MACE-MPA-0 (machine-learned potential) run on rutile SnO2 (P42/mnm), -0.8% uniaxial strain along [001] finished: lowest zone-center optical phonon frequency (negative if imaginary) = 111.2 cm⁻¹
GFN1-xTB (tight binding) run on SiGe (Pmna), under +4.5% shear between [100] and [010] finished: lowest zone-center optical phonon frequency (negative if imaginary) = 64.43 cm⁻¹
PBEsol run on Mg2Cd2SeTe3 (Fmm2) finished: lowest zone-center optical phonon frequency (negative if imaginary) = 41.58 cm⁻¹, average electronic part of the relative permittivity = 6.785, n_∞ (orientational average) = 2.605
PBE run on Al4As3Sb (Amm2) finished: lowest zone-center optical phonon frequency (negative if imaginary) = 56.90 cm⁻¹
PBE run on strontium metagermanate (SrGeO3) (R32), at 10 GPa finished: lowest zone-center optical phonon frequency (negative if imaginary) = -50.54 cm⁻¹
MACE-MPA-0 (machine-learned potential) run on L10 PtPd (P4/mmm), biaxial ε_∥ = -1%, (001) plane finished: lowest zone-center optical phonon frequency (negative if imaginary) = 124.5 cm⁻¹
optB88-vdW run on hcp elemental lithium (P63/mmc), [11-20] axis strained uniaxially by -1% finished: lowest zone-center optical phonon frequency (negative if imaginary) = 134.6 cm⁻¹
LDA run on cubic CsPbF3 (Pm-3m), -1% biaxial strain in the (001) plane finished: lowest zone-center optical phonon frequency (negative if imaginary) = -93.49 cm⁻¹
r2SCAN run on BaAlSi (P-6m2), biaxial ε_∥ = -0.5%, (0001) plane finished: lowest zone-center optical phonon frequency (negative if imaginary) = 116.4 cm⁻¹
r2SCAN+D3(BJ) run on W2MoS6 (P3m1), biaxial ε_∥ = +1.5%, (0001) plane finished: lowest zone-center optical phonon frequency (negative if imaginary) = 22.07 cm⁻¹
PBE+D3(BJ) run on 1T-SnSe2 (P-3m1), -2.25% uniaxial strain along [0001], other dimensions held finished: lowest zone-center optical phonon frequency (negative if imaginary) = 128.9 cm⁻¹
PBE+D3 run on B2PN (P-4m2) finished: lowest zone-center optical phonon frequency (negative if imaginary) = 417.1 cm⁻¹
SevenNet-l3i5 (machine-learned potential) run on Hf2ZrNbO8 (Amm2) finished: lowest zone-center optical phonon frequency (negative if imaginary) = 62.60 cm⁻¹
PBEsol run on zinc-blende CdS (F-43m), +3% uniaxial strain along [001], other dimensions held finished: lowest zone-center optical phonon frequency (negative if imaginary) = 219.8 cm⁻¹
GFN1-xTB (tight binding) run on InGaAlP3 (Cm) finished: lowest zone-center optical phonon frequency (negative if imaginary) = 68.41 cm⁻¹
LDA run on Ca2AlSb (Amm2) finished: lowest zone-center optical phonon frequency (negative if imaginary) = 85.88 cm⁻¹
MACE-MPA-0 (machine-learned potential) run on YTi2NbO8 (I-4) finished: lowest zone-center optical phonon frequency (negative if imaginary) = 76.35 cm⁻¹
PET-OMat-S (machine-learned potential) run on K2ZrMoO6 (P4/mmm) finished: lowest zone-center optical phonon frequency (negative if imaginary) = -294.7 cm⁻¹
PW91 run on Cd2AsCl (P3m1), [0001] axis strained uniaxially by +1% finished: lowest zone-center optical phonon frequency (negative if imaginary) = 32.76 cm⁻¹
PET-OMat-S (machine-learned potential) run on AgBiCl4, freestanding sheet, at the lattice parameters of NaBiCl4 finished: lowest zone-center optical phonon frequency (negative if imaginary) = 20.40 cm⁻¹
SevenNet-0 (machine-learned potential) run on Cr3PtSeTe3 (P3m1) finished: lowest zone-center optical phonon frequency (negative if imaginary) = -43.66 cm⁻¹
PBE run on NbMo2 (P-3m1), under +4.5% shear between [1-100] and [0001] finished: lowest zone-center optical phonon frequency (negative if imaginary) = 192.8 cm⁻¹
LDA+U run on Rb2AuCuO4 (Amm2) finished: lowest zone-center optical phonon frequency (negative if imaginary) = 70.24 cm⁻¹
MACE-MPA-0 (machine-learned potential) run on GaAl3O6 (R3), biaxial ε_∥ = -1.5%, (0001) plane finished: lowest zone-center optical phonon frequency (negative if imaginary) = 215.7 cm⁻¹
SevenNet-0 (machine-learned potential) run on HfZrTiO6 (P3m1) finished: lowest zone-center optical phonon frequency (negative if imaginary) = -67.21 cm⁻¹
SevenNet-0 (machine-learned potential) run on Ce2YScO6 (P3m1) finished: lowest zone-center optical phonon frequency (negative if imaginary) = 59.27 cm⁻¹
PBEsol run on AlGa3N4 (P3m1), uniaxial ε_[11-20] = -2.25%, ε_⊥ = 0 finished: lowest zone-center optical phonon frequency (negative if imaginary) = 103.8 cm⁻¹
PBE+D3(BJ) run on zirconium disulphide (ZrS2) (P-3m1), biaxial ε_∥ = -2.25%, (0001) plane finished: lowest zone-center optical phonon frequency (negative if imaginary) = 157.8 cm⁻¹, average electronic part of the relative permittivity = 11.23; vs lab value: unstrained ZrS2 (CdI2 type, P-3m1): electronic permittivity = 9.23 (in the basal plane, 298 K, infrared reflectance)
SevenNet-l3i5 (machine-learned potential) run on TiNbGa2 (Pmmm), -2.25% biaxial strain in (001), no Poisson relaxation finished: lowest zone-center optical phonon frequency (negative if imaginary) = 77.31 cm⁻¹
PET-MAD-S 1.6+D3(BJ) (machine-learned potential) run on marcasite-type ruthenium diantimonide (Pnnm), biaxial ε_∥ = -2.4%, (001) plane finished: lowest zone-center optical phonon frequency (negative if imaginary) = 96.30 cm⁻¹
PBEsol run on corundum-type gallium sesquioxide finished: lowest zone-center optical phonon frequency (negative if imaginary) = 150.7 cm⁻¹, average electronic part of the relative permittivity = 4.372, n_∞ (orientational average) = 2.091, Δn (n_e − n_o) = -0.030; vs lab value: electronic permittivity = 3.69 (α, corundum); Ga2O3 (R-3c): refractive index = 2.01 (film, 269 nm, at 633 nm, spectroscopic ellipsometry)
PET-OMat-S (machine-learned potential) run on TaWCN (P3m1) finished: lowest zone-center optical phonon frequency (negative if imaginary) = 152.9 cm⁻¹